Within MACE-MPA-0 (machine-learned potential), AlNiSrGe2 [I4mm] (remark: without LO-TO splitting) is found to have a highest-frequency Γ mode without LO–TO splitting of 294 cm⁻¹.
Within PBEsol+DMFT, Ta2WMo [Fm-3m] is found to have a calculated energy gap of 0.00 eV.
Mo3Ge4Si2 [C222] was studied in DFT (PBEsol), where its enthalpy of formation equals -0.30 eV atom⁻¹.
In2Se5S [P1] was studied in HSE06+D3(BJ), where its electron band mass equals 0.28 m_0.
InRh2Zn [Fm-3m] was studied in r2SCAN+SOC, where its volume per atom equals 14.9 A^3/atom.
Within DFT (r2SCAN), BiNbO4 [C2/c] (remark: without LO-TO splitting) is found to have a highest-frequency Γ mode without LO–TO splitting of 759 cm⁻¹. As measured, BiNbO4 (Pnna) has a highest zone-centre phonon of 894 cm⁻¹ (powder, Raman scattering at room temperature).
SiSTe [R-3m] (biaxial ε∥ = -1.5%, (0001) plane) was studied in HSE06+D3(BJ), where its volume per atom equals 20.5 A^3/atom.
Within hybrid DFT (HSE06), InAgI4 [I-4] is found to have a calculated minimum vertical band gap of 3.190 eV.
Within MACE-MPA-0 (machine-learned potential), AuMoZr2 [Fm-3m] is found to have a G_VRH of 52.68 GPa, an E_VRH of 143.0 GPa, a C11 of 210.7 GPa, a C12 of 145.7 GPa, a C44 of 72.81 GPa and a Poisson's ratio (Hill) of 0.358.
VTi3C2Sb2 [P3m1] was studied in DFT (PBEsol), where its density of electronic states g(E) within roughly 0.2 eV on either side of the Fermi level equals 0.510 states/eV per atom, its G_VRH equals 79.06 GPa, its E_VRH equals 203.1 GPa, its C11 equals 248.4 GPa, its C12 equals 140.1 GPa and its C13 equals 92.79 GPa.
Within DFT (PBEsol), GaMg2AgSe4 [I-42m] is found to have a ΘD (elastic) of 217.8 K.
Ba2CN2Br2 [C2/m] (biaxial ε∥ = -1%, (001) plane) was studied in hybrid DFT (HSE06), where its calculated minimum vertical band gap equals 5.231 eV.
Within PET-MAD-S 1.6 (machine-learned potential), AlW [P4/nmm] (cell parameters taken from WSi) (remark: without LO-TO splitting) is found to have a highest-frequency Γ mode without LO–TO splitting of 421 cm⁻¹.
Pt2Ti2GeSi [R3m] was studied in hybrid DFT (HSE06), where its unit cell dimension a equals 4.164 Å, its c lattice constant equals 40.82 Å, its ρ_calc equals 9.537 g/cm³ and its mean NN distance equals 2.536 Å.
AlZnPd3Ca [P2/m] (cell parameters taken from CaNi3ZnAl) was studied in DFT (PBEsol) (remark: without LO-TO splitting), where its highest-frequency Γ mode without LO–TO splitting equals 432 cm⁻¹.
Within HSEsol, ZnCuAgBa [R3m] is found to have a density of electronic states g(E) within roughly 0.2 eV on either side of the Fermi level of 0.461 states/eV per atom.
Within DFT (r2SCAN), Ni2Nb [Cmcm] is found to have a unit cell dimension a of 7.803 Å, a lattice constant b of 4.491 Å, a c lattice constant of 4.442 Å, a ρ_calc of 8.972 g/cm³ and a mean NN distance of 2.532 Å.
Within r2SCAN+D3(BJ), GaInLi2Se4 [I-4] is found to have a static k value of 8.1.
Within DFT (r2SCAN), GaTa [Cmmm] is found to have an avg. Fermi velocity vF of 5.922 10⁵ m/s, a Drude plasma energy ħω_p averaged over directions of 5.380 eV and a ρ0λ averaged over transport directions of 12.73 10⁻¹⁶ Ω m².
Within DFT (PBEsol), Ti6SiSn2 [P-62m] is found to have an enthalpy of formation of -0.53 eV atom⁻¹.
IrPtSn4 [P4/mmm] (+1.6% biaxial strain in the (001) plane, other dimensions held) was studied in SG4, where its lowest zone-center optical phonon frequency (negative if imaginary) equals 81.10 cm⁻¹.
Y2NO [R-3m] was studied in MACE-MPA-0 (machine-learned potential), where its C44 equals 96.69 GPa, its Poisson's ratio (Hill) equals 0.228, its aggregate compressional wave velocity VP equals 6.735 km s⁻¹, its transverse wave speed cT in a polycrystalline solid equals 4.000 km s⁻¹ and its ΘD (elastic) equals 542.0 K.
Within HSEsol+SOC, LuLa2O3 [P-3m1] is found to have a density of electronic states g(E) within roughly 0.2 eV on either side of the Fermi level of 0.392 states/eV per atom.
Al2In2AsBi3 [Pmm2] was studied in DFT (r2SCAN), where its enthalpy of formation equals -0.13 eV atom⁻¹.